We ran GGA-PBE on GaAl2P2Sb (P3m1) and found that its arithmetic mean of the Voigt and Reuss shear moduli is 38.22 GPa, its Young's modulus E in the Hill approximation is 95.54 GPa, its elastic stiffness constant C11 is 117.4 GPa, its elastic stiffness constant C12 is 39.37 GPa, its elastic stiffness constant C13 is 30.57 GPa and its elastic stiffness constant C33 is 137.0 GPa.
When Al3As2Sb (I-4m2) (at the lattice parameters of Ga3As2Sb) is calculated with GGA-PBEsol, the arithmetic mean of the Voigt and Reuss shear moduli is 35.00 GPa, the Young's modulus E in the Hill approximation is 89.86 GPa, the elastic stiffness constant C11 is 123.8 GPa, the elastic stiffness constant C12 is 31.34 GPa and the elastic stiffness constant C13 is 53.61 GPa.
We ran GGA-PBE on MgZnSe2 (R3m) and found that its arithmetic mean of the Voigt and Reuss shear moduli is 19.30 GPa, its Young's modulus E in the Hill approximation is 51.00 GPa, its elastic stiffness constant C11 is 77.73 GPa, its elastic stiffness constant C12 is 33.91 GPa and its elastic stiffness constant C13 is 29.69 GPa.
When InNaO (P4/mmm) is calculated with MACE-MPA-0 (machine-learned potential), the arithmetic mean of the Voigt and Reuss shear moduli is 37.92 GPa, the Young's modulus E in the Hill approximation is 94.36 GPa and the highest phonon frequency at q = 0 for the cell used in the calculation is 376.1 cm-1.
When Ba3HfO5 (I4/mcm) is calculated with SevenNet-0 (machine-learned potential), the arithmetic mean of the Voigt and Reuss shear moduli is 25.90 GPa, the Young's modulus E in the Hill approximation is 67.44 GPa, the elastic stiffness constant C11 is 89.93 GPa, the elastic stiffness constant C12 is 27.83 GPa, the elastic stiffness constant C13 is 44.26 GPa and the elastic stiffness constant C33 is 104.6 GPa.
We ran GGA-PBEsol on HgZnSe2 (P3m1) (remark: doubtful) and found that its arithmetic mean of the Voigt and Reuss shear moduli is 18.55 GPa, its Young's modulus E in the Hill approximation is 50.08 GPa, its elastic stiffness constant C11 is 76.61 GPa, its elastic stiffness constant C12 is 44.53 GPa, its elastic stiffness constant C13 is 38.93 GPa and its elastic stiffness constant C33 is 106.6 GPa.
We ran DFT-LDA on bismuth(III) telluride (R-3m) (pressurized to 4.5 GPa) and found that its arithmetic mean of the Voigt and Reuss shear moduli is 34.78 GPa, its Young's modulus E in the Hill approximation is 89.02 GPa, its elastic stiffness constant C11 is 111.8 GPa, its elastic stiffness constant C12 is 32.79 GPa and its elastic stiffness constant C13 is 55.38 GPa. Measurements on Bi2Te3 (R-3m) at ambient pressure find a shear modulus of 18 GPa (polycrystal, 300 K, resonant ultrasound), a Young's modulus of 32.4 GPa (single crystal, bulk, nanoindentation), a C11 of 68.5 GPa (280 K, ultrasound), a C12 of 21.77 GPa (single crystal, 300 K) and a C13 of 27.04 GPa (single crystal, 300 K, sound velocity).
When SrCuN (P63/mmc) is calculated with MACE-MPA-0 (machine-learned potential), the arithmetic mean of the Voigt and Reuss shear moduli is 39.91 GPa, the Young's modulus E in the Hill approximation is 102.5 GPa, the elastic stiffness constant C11 is 137.8 GPa, the elastic stiffness constant C12 is 75.28 GPa, the elastic stiffness constant C13 is 38.10 GPa and the elastic stiffness constant C33 is 137.8 GPa.
When Ca2ZrSnO6 (P4/mmm) is calculated with MACE-MPA-0 (machine-learned potential), the arithmetic mean of the Voigt and Reuss shear moduli is 78.70 GPa, the Young's modulus E in the Hill approximation is 201.7 GPa, the elastic stiffness constant C11 is 258.9 GPa, the elastic stiffness constant C12 is 132.2 GPa, the elastic stiffness constant C13 is 76.22 GPa and the elastic stiffness constant C33 is 298.9 GPa.
We ran AM05 on fcc Fe (Fm-3m) (remark: not the ground state; doubtful) and found that its arithmetic mean of the Voigt and Reuss shear moduli is 195.4 GPa, its Young's modulus E in the Hill approximation is 487.5 GPa, its elastic stiffness constant C11 is 475.2 GPa, its elastic stiffness constant C12 is 245.0 GPa, its elastic stiffness constant C44 is 278.5 GPa and its ν_H is 0.247. Measurements on Fe (Fm-3m) find a Young's modulus of 120 GPa (austenite (fcc), 1185 K, dynamic technique), a C11 of 154 GPa (fcc, 1428 K), a C12 of 122 GPa (γ (fcc), single crystal, 1428 K, adiabatic, approximate) and a C44 of 77 GPa (γ (fcc), single crystal, 1428 K, adiabatic, approximate). Measurements on Fe (Im-3m) find a Poisson's ratio of 0.29 (Armco iron). Measurements on Fe (bcc, Im-3m) find a shear modulus of 83 GPa.
We ran SevenNet-l3i5 (machine-learned potential) on PdCo3GeSi3 (Pm) (remark: doubtful: it relaxed to a cell whose proportions differ from the given one's by over 8%) and found that its arithmetic mean of the Voigt and Reuss shear moduli is 44.64 GPa and its Young's modulus E in the Hill approximation is 122.0 GPa.
We ran PET-OMat-S (machine-learned potential) on Ni2HgSn (P6mm) and found that its arithmetic mean of the Voigt and Reuss shear moduli is 38.72 GPa, its Young's modulus E in the Hill approximation is 103.3 GPa and its configurational energy (P-6m2 ordering taken as zero) is 5.847 meV per atom.
When Ga2SiO5 (Pnnm) is calculated with SevenNet-l3i5+D3(BJ) (machine-learned potential), the arithmetic mean of the Voigt and Reuss shear moduli is 64.78 GPa, the Young's modulus E in the Hill approximation is 166.3 GPa, the ν_H is 0.284, the longitudinal sound speed in the polycrystalline material is 7.039 km/s, the polycrystalline transverse sound velocity is 3.867 km/s and the θ_D^el is 562.8 K.
When Co3NiSb3As5 (Pm) is calculated with PET-OMat-S (machine-learned potential), the arithmetic mean of the Voigt and Reuss shear moduli is 47.49 GPa and the Young's modulus E in the Hill approximation is 124.3 GPa.
When CuAlSn2O6 (R3) is calculated with rigid-ion Morse (force field), the arithmetic mean of the Voigt and Reuss shear moduli is 67.83 GPa, the Young's modulus E in the Hill approximation is 178.8 GPa, the elastic stiffness constant C11 is 310.8 GPa, the elastic stiffness constant C12 is 107.6 GPa, the elastic stiffness constant C13 is 86.23 GPa and the elastic stiffness constant C33 is 293.3 GPa.
When GaAlBAs3 (P3m1) is calculated with PET-MAD-S 1.6 (machine-learned potential), the arithmetic mean of the Voigt and Reuss shear moduli is 53.38 GPa, the Young's modulus E in the Hill approximation is 131.2 GPa, the elastic stiffness constant C11 is 148.6 GPa, the elastic stiffness constant C12 is 45.38 GPa, the elastic stiffness constant C13 is 34.37 GPa and the elastic stiffness constant C33 is 206.7 GPa.
When Cu2InAlO4 (Imm2) is calculated with SevenNet-l3i5+D3(BJ) (machine-learned potential), the arithmetic mean of the Voigt and Reuss shear moduli is 52.44 GPa, the Young's modulus E in the Hill approximation is 141.6 GPa, the ν_H is 0.350, the longitudinal sound speed in the polycrystalline material is 6.256 km/s, the polycrystalline transverse sound velocity is 3.003 km/s and the θ_D^el is 440.5 K.
When Sc2LuAlO6 (R3) is calculated with SevenNet-l3i5 (machine-learned potential), the arithmetic mean of the Voigt and Reuss shear moduli is 79.62 GPa, the Young's modulus E in the Hill approximation is 206.3 GPa, the elastic stiffness constant C11 is 311.2 GPa, the elastic stiffness constant C12 is 151.0 GPa, the elastic stiffness constant C13 is 99.20 GPa and the elastic stiffness constant C33 is 227.2 GPa.
We ran GGA-PBEsol on Ge2SSe (R-3m) and found that its arithmetic mean of the Voigt and Reuss shear moduli is 50.97 GPa, its Young's modulus E in the Hill approximation is 122.6 GPa, its elastic stiffness constant C11 is 132.7 GPa, its elastic stiffness constant C12 is 28.10 GPa, its elastic stiffness constant C13 is 45.90 GPa and its elastic stiffness constant C33 is 113.2 GPa.
When Sc6YN7 (Immm) is calculated with SevenNet-0+D3(BJ) (machine-learned potential), the arithmetic mean of the Voigt and Reuss shear moduli is 105.6 GPa and the Young's modulus E in the Hill approximation is 268.8 GPa.
When cadmium hafnate (R3c) is calculated with GGA-PBEsol, the arithmetic mean of the Voigt and Reuss shear moduli is 74.50 GPa, the Young's modulus E in the Hill approximation is 196.8 GPa, the elastic stiffness constant C11 is 313.4 GPa, the elastic stiffness constant C12 is 158.4 GPa and the elastic stiffness constant C13 is 130.1 GPa.
When YAlO3 (R32) is calculated with SCAN, the arithmetic mean of the Voigt and Reuss shear moduli is 84.15 GPa, the Young's modulus E in the Hill approximation is 220.0 GPa, the elastic stiffness constant C11 is 344.0 GPa, the elastic stiffness constant C12 is 157.3 GPa and the elastic stiffness constant C13 is 128.3 GPa.
We ran PET-OMAD-S (machine-learned potential) on HfSi5C6 (R3) and found that its arithmetic mean of the Voigt and Reuss shear moduli is 122.0 GPa, its Young's modulus E in the Hill approximation is 302.7 GPa, its elastic stiffness constant C11 is 371.8 GPa, its elastic stiffness constant C12 is 147.7 GPa, its elastic stiffness constant C13 is 92.89 GPa and its elastic stiffness constant C33 is 346.1 GPa.
We ran SevenNet-l3i5 (machine-learned potential) on SiGe3 (P-4m2) and found that its arithmetic mean of the Voigt and Reuss shear moduli is 33.35 GPa, its Young's modulus E in the Hill approximation is 86.72 GPa, its elastic stiffness constant C11 is 121.1 GPa, its elastic stiffness constant C12 is 44.93 GPa, its elastic stiffness constant C13 is 52.76 GPa and its elastic stiffness constant C33 is 108.6 GPa.